Simulation summary

1. VNbS4 [P-6m2], -1.2% biaxial strain in the (0001) plane: rVV10 V/N 19 Å3/atom
2. Na3Li2Cl5 [C2/m]: r2SCAN (remark: doubtful) hole effective mass m_h* harmonically averaged over directions 1.469 mₑ
3. MoTiN2 [#160]: WC average DOS within approximately ±0.2 eV of the Fermi level 0.545 states/eV per atom, mean carrier speed at the Fermi energy 2.398 10⁵ m/s
4. Sr2HfPbO6 [#225]: PBE bulk modulus B 138 GPa
5. Cu2Al2SSe3 [#5]: PET-OMat-S (machine-learned potential) minimum optical phonon frequency ω_min at the Γ point (imaginary modes negative) 59.39 cm⁻¹
6. MgCdHgSe3 [P3m1], +1.6% biaxial strain in the (11-20) plane: PBEsol V/N 28 Å3/atom
7. rhombohedral Cr2Se3, (0001) biaxial strain, ε = -1.2%: PBE (remark: doubtful) average DOS within approximately ±0.2 eV of the Fermi level 0.162 states/eV per atom, spin polarization around the Fermi energy 99.26 %
8. hexagonal diamond Si [P63/mmc], +2.4% biaxial strain in the (0001) plane: spline MEAM (force field) (remark: without LO-TO splitting) highest-frequency Γ mode without LO–TO splitting 491 cm⁻¹; vs measured: unstrained Si (4-layer polytype, P63/mmc): highest zone-centre phonon = 516 cm⁻¹ (powder, Raman at room temperature)
9. TaSiCSn [#25], (001) biaxial strain, ε = -2.4%: PET-OMat-S (machine-learned potential) V/N 16 Å3/atom
10. W3Mo3PtAg [#47]: PET-MAD-S 1.6 (machine-learned potential) ΔE_f 0.3 eV atom⁻¹
11. NbMnB [#69]: PBEsol net spin moment 0.3 μ_B/atom
12. HgSiNSb [#156]: MACE-MPA-0 (machine-learned potential) bulk modulus B 64 GPa
13. HfSnO4 [#65], uniaxial strain ε = +1% along [001]: PBE minimum optical phonon frequency ω_min at the Γ point (imaginary modes negative) 115.2 cm⁻¹
14. Pb3HgMgTe5 [#160], uniaxial strain ε = +1.6% along [0001]: PBE cell parameter a 4.484 Å, cell parameter along the c axis 56.09 Å, ρ 7.571 g/cm3, mean distance to the closest neighbouring atom 3.147 Å, minimum distance from Pb to its nearest neighbors 3.242 Å, distance from Pb to its farthest first-shell neighbor 3.312 Å
15. Au2Na [Fd-3m]: WC average DOS within approximately ±0.2 eV of the Fermi level 0.234 states/eV per atom
16. Ta6CN2 [P312]: SevenNet-0 (machine-learned potential) (remark: without LO-TO splitting) highest-frequency Γ mode without LO–TO splitting 549 cm⁻¹
17. Sr2CuO2I2 [I4/mmm], -2.4% uniaxial strain along [110], other dimensions held: LDA elastic strain energy 5.721 meV atom⁻¹, σ (uniaxial, tension positive) -3.638 GPa
18. AgAuCu2Sn4 [#156]: SCAN V/N 20 Å3/atom
19. MgHgS2 [P-4m2]: PBE hole effective mass m_h* harmonically averaged over directions 0.370 mₑ
20. BaCu2O2 [#141], (100) biaxial strain, ε = -3%: r2SCAN electron effective mass 0.35 mₑ
21. Cu2TlSe2 [#139], (100) biaxial strain, ε = +1.2%: PW91 average DOS within approximately ±0.2 eV of the Fermi level 0.450 states/eV per atom
22. Li2Br3 [#167]: PET-OMat-S (machine-learned potential) V/N 24 Å3/atom
23. Mg3ZnSi2O8 [#166]: SevenNet-0 (machine-learned potential) bulk modulus B 173 GPa
24. SnSi7C8 [P3m1], +2.4% biaxial strain in the (0001) plane: GFN1-xTB (tight binding) electron effective mass 0.68 mₑ
25. ordered InP0.2As0.8 [#82], (001) biaxial strain, ε = -2%: r²SCAN+D3(BJ)-ATM elastic strain energy 5.927 meV atom⁻¹, average of the two in-plane principal stresses (tension taken as positive) -1.757 GPa
26. SnSi7 [Pmm2]: GFN1-xTB (tight binding) minimum optical phonon frequency ω_min at the Γ point (imaginary modes negative) 64.38 cm⁻¹
27. WS2, sheet, -2% biaxial strain in its plane: HSE06 electron affinity 3.6 eV
28. IrCu [R-3m]: optB88-vdW (remark: doubtful: it includes the strain energy of another functional's geometry) E − E(C2/m) -330.8 meV atom⁻¹
29. VBr2 [P-3m1]: LDA (remark: not the ground state; doubtful) electron effective mass 0.86 mₑ
30. monoclinic KCrF3, (001) biaxial strain, ε = -1.6%: PET-OMat-S (machine-learned potential) V/N 15 Å3/atom; vs measured: unstrained KCrF3 (C2/m): volume = 14.55 Å³/atom (diffraction)
31. MgCdSSe [#25], (001) biaxial strain, ε = -2%: PBEsol cell parameter a 4.080 Å, lattice constant b 4.087 Å, cell parameter along the c axis 5.995 Å, ρ 4.115 g/cm3, mean distance to the closest neighbouring atom 2.495 Å, minimum distance from Se to its nearest neighbors 2.549 Å
32. LiZnSb [P63mc], +2.4% uniaxial strain along [010]: GLLB-SC computed minimum direct band gap 0.561 eV